First-principles data

Q: What does DFT-r2SCAN give for InPd3Mg2 in R-3m?
A: The density is 7.372 g/cm³, the mean distance to the nearest neighbour is 2.754 Å, the lattice constant a is 5.513 Å, the lattice constant c is 12.39 Å and the mean distance from the Mg site to its 16 nearest neighbours is 3.180 Å.

Q: What does LAK give for B2 CoGa in Pm-3m (-1% uniaxial strain along [001])?
A: The volume is 12.0 Å³/atom.
Experimentally, unstrained CoGa (Pm-3m) has a volume of 11.98 Å³/atom (diffraction).

Task: estimate the DFT-HSE06 result for theta-aluminium oxide (+2% biaxial strain in the (001) plane).
Answer: calculated band gap 6.30 eV
As measured, unstrained Al2O3 (θ, C2/m) has a band gap of 7.4 eV.

Task: estimate the DFT-r2SCAN result for CuPdCa2N2 in Pmmm.
Answer: volume 15.9 Å³/atom

Q: What does DFT-HSE06 give for TaCu2In in Fm-3m?
A: The density of states within about 0.2 eV of the Fermi level is 0.364 states/eV per atom, the mean Fermi velocity is 4.813 10⁵ m/s, the shear modulus (Hill average) is 52.71 GPa, the Young's modulus (Hill average) is 141.7 GPa, the elastic constant C11 is 191.1 GPa and the elastic constant C12 is 131.5 GPa.

Q: What does DFT-r2SCAN give for HgAg2GeS4 in I-42m?
A: The lowest optical phonon at the zone centre (negative if imaginary) is 21.97 cm⁻¹.

Q: What does DD-RSH-CAM give for ordered Ge0.75Sn0.25O2 in Pmmm?
A: The calculated band gap is 4.71 eV.

Task: estimate the r²SCAN+rVV10 result for PbAl2Fe3 in P-6m2.
Answer: magnetic moment 1.00 μB/atom

Task: estimate the HSE12 result for ZrYB4 in P6/mmm.
Answer: density of states within about 0.2 eV of the Fermi level 0.180 states/eV per atom, shear modulus (Hill average) 220.2 GPa, Young's modulus (Hill average) 490.1 GPa, elastic constant C11 521.6 GPa, elastic constant C12 37.59 GPa and elastic constant C13 88.93 GPa

Q: What does SevenNet-l3i5 (machine-learned potential) give for ordered Ba0.8Ca0.2O in I4/m?
A: The elastic constant C44 is 36.57 GPa, the highest zone-centre vibration of the computed cell is 319.1 cm⁻¹, the Poisson's ratio (Hill average) is 0.271, the longitudinal speed of sound in a polycrystal is 4.682 km/s, the transverse speed of sound in a polycrystal is 2.623 km/s and the elastic Debye temperature is 317.4 K.

Task: estimate the DFT-r2SCAN result for IrYPO in P4/nmm.
Answer: resistivity from phonons at 300 K (in the basal plane) 30.21 μΩ cm, resistivity from phonons at 300 K (along c) 1096 μΩ cm, electron-phonon coupling constant λ 0.502 and electrons' mean free path at 300 K 5.534 nm

Q: What does DFT-HSE06 give for Na2Mg2AsBi in P4mm?
A: The formation energy is -0.60 eV/atom.

Task: estimate the DFT (LDA) result for ordered Cs1.5Li1.5Bi in R-3m (remark: doubtful).
Answer: mean electronic relative permittivity 7.163 and long-wavelength refractive index (mean over directions) 2.676

Q: What does DFT-PBEsol give for InAl3N2P2 in Cm (on the lattice of InAl3N2As2) (remark: without LO-TO splitting)?
A: The highest zone-center phonon is 488 cm-1.

Task: estimate the DFT-r2SCAN result for AlCsSeS in Ama2 (+0.5% uniaxial strain along [001]).
Answer: static dielectric constant 6.8

Task: estimate the DFT-PBEsol result for BeCd3S2Se2 in R3m (remark: doubtful).
Answer: mean electronic relative permittivity 6.766 and long-wavelength refractive index (mean over directions) 2.601

Q: What does MS-B86bl give for dimanganese antimonide in P4/nmm (remark: not the ground state; doubtful)?
A: The volume is 17.7 Å³/atom.
Experimentally, it has a volume of 18.17 Å³/atom (diffraction).

Q: What does RPA@r²SCAN give for LaZrPO6 in P312?
A: The formation energy is -3.01 eV/atom.

Q: What does SevenNet-0 (machine-learned potential) give for AgZnVO4 in I-4 (+1.6% biaxial strain in the (100) plane, other dimensions held)?
A: The energy relative to the unstrained cell is 2.954 meV/atom and the mean in-plane stress, positive in tension is 1.799 GPa.

Q: What does r²SCAN+D3(BJ) give for Mo3HfS6Te2 in P3m1?
A: The formation energy is -0.95 eV/atom.

Task: estimate the PET-MAD-S 1.6+D3(BJ) (machine-learned potential) result for AlTlSSe in Pm.
Answer: formation energy -0.57 eV/atom

Q: What does r²SCAN+SOC give for ordered Sr0.5Ca1.5Ag3Ga in R3m?
A: The volume is 21.9 Å³/atom.

Task: estimate the DFT-PBEsol result for InGaNAs in Pmn21 (-2% biaxial strain in the (001) plane).
Answer: density of states within about 0.2 eV of the Fermi level 0.032 states/eV per atom, energy relative to the unstrained cell 5.847 meV/atom and mean in-plane stress, positive in tension -2.543 GPa

Task: estimate the DFT-r2SCAN result for Ge5C3 in R3m.
Answer: density of states within about 0.2 eV of the Fermi level 0.172 states/eV per atom